According to r2SCAN, SnCu2STeSe (space group P21) has a volume of 23.8 Å³/atom.
At the MACE-MPA-0 (machine-learned potential) level, ordered CaGa1.5Al0.5 (space group Cm) shows a volume of 21.9 Å³/atom.
According to PET-OMat-S+D3(BJ) (machine-learned potential), Al2Be2Si2P5N (space group P1) has a volume of 15.6 Å³/atom.
According to r2SCAN, InAgSb (space group Ima2) has a volume of 23.7 Å³/atom.
According to PBEsol, ordered Mg2Ta0.5Nb0.5N3 (space group Cm) (+0.8% (100) biaxial strain) has a volume of 13.2 Å³/atom.
According to rigid-ion Morse (force field), CaMgSn2O6 (space group R3) has a volume of 12.4 Å³/atom.
According to r2SCAN, ZrAsSe (space group C2/m) has a volume of 20.7 Å³/atom.
According to CHGNet 0.3.0 (machine-learned potential), zinc-blende GaN (-1.6% (001) biaxial strain) has a volume of 11.6 Å³/atom. Experimentally, unstrained GaN (P63mc) has a volume of 11.52 Å³/atom (diffraction).